Mg₅ZnS₂Te₄ (space group P3m1), (0001) plane strained biaxially by +2.4% by DFT-r2SCAN -> cell volume per atom 29.9 A^3/atom
Zr2Ir3Cd2 (space group R-3m), +1.2% uniaxial strain along [1-100] by DFT-r2SCAN -> electronic density of states near the Fermi level (within about 0.2 eV) 0.474 states/eV per atom, strain energy 1.270 meV atom⁻¹, uniaxial stress σ (positive in tension) 1.785 GPa
Ba₄RhAsBrCl (space group P2/m) by DFT-PBEsol -> cell volume per atom 34.3 A^3/atom
RhNiCu₂ (space group Fm-3m) by PET-OMat-S (machine-learned potential) -> E_form 0.14 eV atom⁻¹
Li₂PbI₄ (space group C2/m) by rev-vdW-DF2 -> theoretical band gap 2.46 eV
titanite (calcium titanium silicate) (space group C2/c) by DFT-HSE06 -> cell volume per atom 11.5 A^3/atom [experiment: volume 11.43 Å³/atom (diffraction)]
Be4SeTe3 (space group P-4m2), at 6 GPa by M06 -> theoretical direct gap Eg,dir 3.332 eV
TaNiGe (space group P-62m) by PBEsol+DMFT -> largest persistent d-electron local moment in the paramagnet 0.059 Bohr magnetons, largest equal-time local magnetic moment of any d shell 1.010 Bohr magnetons, mass enhancement m*/m 1.109
Zr4PdAu (space group P4/mmm) by DFT-PBEsol -> bulk resistivity × MFP, basal plane 14.87 10⁻¹⁶ Ω m², ρ0 × λ (∥ c) 26.41 10⁻¹⁶ Ω m², Poisson's ratio (Voigt–Reuss–Hill average) 0.336, longitudinal wave velocity of the polycrystalline aggregate 4.636 km s⁻¹, transverse acoustic velocity vT in polycrystalline form 2.304 km s⁻¹, Debye temperature (elastic) 283.8 K
RuO2 (space group P42/mnm) by DFT-r2SCAN -> electronic density of states near the Fermi level (within about 0.2 eV) 0.507 states/eV per atom, free-carrier plasma energy averaged over all directions 3.395 eV, ab-plane unscreened plasma frequency 3.450 eV, ħω_p,c 3.281 eV, orientationally averaged ρλ figure of merit 14.25 10⁻¹⁶ Ω m², bulk resistivity × MFP, basal plane 13.88 10⁻¹⁶ Ω m² [experiment: plasma energy 5.22 eV (Drude term of Drude-Lorentz fit, bulk), plasma energy 3.16 eV (in the basal plane, reflectivity)]
NaRbK₂OI₂ (space group I4mm) by DFT-r2SCAN -> E_form -1.54 eV atom⁻¹
ZrCu₃S₄ (space group P-43m), in the unit cell of TiCu₃S₄ by DFT-r2SCAN -> electron-phonon coupling constant λ 0.440, electron MFP at 300 K 2.482 nm
NaTlCdSe₂ (space group C2/m) by DFT-r2SCAN -> bulk modulus B0 25 GPa
Fe5NiGa2 (space group I4/mmm), -2% biaxial strain in the (100) plane by DFT-PBEsol -> electronic density of states near the Fermi level (within about 0.2 eV) 0.786 states/eV per atom, spin polarization around the Fermi energy -27.88 %, maximum local spin moment 2.318 Bohr magnetons, strain energy 12.16 meV atom⁻¹, direction-averaged in-plane stress σip (positive for tension) -8.561 GPa
Co₂NiSn₂ (space group R3m) by WC -> theoretical band gap 0.00 eV
Ga2Al2N3As (space group P3m1), at 5 GPa by DFT-PBEsol (remark: without LO-TO splitting) -> ω_max(Γ) 691 cm-1
CuBS₂ (space group I-42d) by r²SCAN+D3(BJ)-ATM -> ε(0) 9.0
tetragonal TiIr by DFT (LDA) -> lowest optical phonon frequency at Γ (imaginary shown as negative) 194.5 cm-1
zinc-blende gallium antimonide (space group F-43m) by MGGAC -> theoretical band gap 1.35 eV [experiment: band gap 0.7 eV (zincblende, 300 K)]
zinc selenide (space group P4₂/mnm) by DFT-r2SCAN -> E_form -0.79 eV atom⁻¹ [experiment: ZnSe (F-43m): formation enthalpy -159.1 kJ/mol (298 K)]
InAlPAs (space group P3m1) by RPA@r²SCAN -> E_form -0.50 eV atom⁻¹
Ag₂Rh₅ (space group I4/mmm) by DFT-PBEsol -> lowest optical phonon frequency at Γ (imaginary shown as negative) 70.13 cm-1
L12-ordered CrPt₃, (001) plane strained biaxially by +1.5% by DFT-r2SCAN -> lowest optical phonon frequency at Γ (imaginary shown as negative) 110.9 cm-1
Mg₂Sc₂Ni (space group I4/mmm), (001) plane strained biaxially by -2% by DFT (LDA) -> electronic density of states near the Fermi level (within about 0.2 eV) 0.624 states/eV per atom, direction-averaged in-plane stress σip (positive for tension) -1.302 GPa
beta-tin (space group I4₁/amd), +1% strain applied along the [001] axis by PET-MAD-S 1.6 (machine-learned potential) (remark: without LO-TO splitting) -> ω_max(Γ) 116 cm-1 [experiment: Sn (β-Sn, I41/amd): highest zone-centre phonon 126.6 cm⁻¹ (Γ5 mode, zero-pressure value of fit to pressure data, Raman spectroscopy)]
Lu4SnC2As (space group P-6m2) by DFT-r2SCAN -> electronic density of states near the Fermi level (within about 0.2 eV) 0.215 states/eV per atom, shear modulus (VRH average) 65.22 GPa, modulus of elasticity (Hill average) 159.5 GPa, C11 176.2 GPa, C12 62.96 GPa, C13 43.58 GPa
BaRh₂As (space group R-3m) by DFT-PBEsol (remark: without LO-TO splitting) -> ω_max(Γ) 226 cm-1
Ga₄Te₃Se (space group P3m1), [0001]–[11-20] shear strain: +2.25% by HISS+SOC -> theoretical band gap 1.24 eV
MoMn₂Si (space group Fm-3m) by PET-OMAD-S (machine-learned potential) -> bulk modulus B0 265 GPa
magnesium boron nitride (space group P4/mmm), (001) plane strained biaxially by +2% by PET-OMat-S (machine-learned potential) -> cell volume per atom 11.2 A^3/atom [experiment: unstrained Mg3BN3 (P63/mmc): volume 12.46 Å³/atom (diffraction)]
Sc₂SeS₂ (space group Fdd2) by DFT-r2SCAN -> bulk modulus B0 58 GPa
MgGe₂HgTe₄ (space group P2/m), in the unit cell of MgSn₂HgTe₄ by DFT-PBEsol -> lowest optical phonon frequency at Γ (imaginary shown as negative) -38.62 cm-1